Computed values

When CaAuAl in P4/nmm is calculated with PET-MAD-S 1.6 (machine-learned potential), the C44 is 34.38 GPa, the Hill-averaged Poisson ratio is 0.304, the longitudinal sound speed in the polycrystalline material is 3.851 km/s, the isotropic aggregate V_S is 2.043 km/s and the elastic Debye temperature θ_D is 241.3 K.

We ran DFT (PBEsol) on CrMn2Ru in Fm-3m (remark: doubtful; without LO-TO splitting) and found that its highest Γ-point phonon frequency is 232 cm-1.

We ran r2SCAN+rVV10 on Pb2Zn3S2Se3 in R3m and found that its average electron effective mass is 0.73 m_0.

When MgBe2N2 in P-3m1 is calculated with DFT (PBEsol), the atomic volume is 7.6 Å³ per atom. Experiment gives it a volume of 7.70 Å³/atom (diffraction).

We ran DFT (PBEsol) on HfGe in P63/mmc (initialized in the wurtzite phase) and found that its E_form is -0.22 eV/atom.

When InGaAl2P4 in Amm2 is calculated with hybrid DFT (HSE06), the computed band gap is 2.16 eV.

We ran DFT (PBEsol) on Pt3S2Se2Te2 in Cm and found that its E_form is -0.39 eV/atom.

When Zr5Ni3 in P4/mmm is calculated with DFT (r2SCAN), the E_form is -0.26 eV/atom.

We ran PBEsol+D3(BJ) on KLiGeF6 in P312 and found that its E_form is -2.81 eV/atom.

We ran SevenNet-0 (machine-learned potential) on NiPtAl4 in P4/mmm and found that its frequency of the highest optical mode at Γ in the computed cell is 314.4 cm-1 and its mixing energy relative to PtAl2 and NiAl2 in the Fm-3m structure is 26.50 meV per atom.

We ran DFT (r2SCAN) on Cu3AsTe4 in I-42m (-2% uniaxial strain along [100]) and found that its c-axis length is 11.94 Å, its D_calc is 6.107 g cm⁻³, its nearest-neighbor distance averaged over all atoms is 2.557 Å, its minimum first-shell coordination distance d_min of Cu is 2.534 Å, its d_max from Cu to its first coordination shell is 2.557 Å and its ⟨ε_⊥⟩ is 0.769 %.

We ran hybrid DFT (HSE06) on Cr2Ga in I4/mmm and found that its C13 is 145.1 GPa, its C33 is 289.5 GPa, its C44 is 139.3 GPa, its Hill-averaged Poisson ratio is 0.247, its longitudinal sound speed in the polycrystalline material is 6.983 km/s and its isotropic aggregate V_S is 4.048 km/s.

We ran DFT (r2SCAN) on InGa3BAs5 in R3m and found that its D_calc is 5.340 g cm⁻³, its nearest-neighbor distance averaged over all atoms is 2.363 Å, its cell parameter a is 3.954 Å, its c-axis length is 48.88 Å and its average distance from the As site to its first coordination shell is 2.432 Å.

We ran vdW-DF3-opt1 on Be2Zn4S2TeSe3 in C2 and found that its average electron effective mass is 0.16 m_0.

We ran DFT (PBEsol) on Na2In3Br5 in C2/m and found that its E_form is -1.07 eV/atom.

We ran SOGGA11 on HfTi3Si2C6 in P3m1 and found that its computed band gap is 0.75 eV.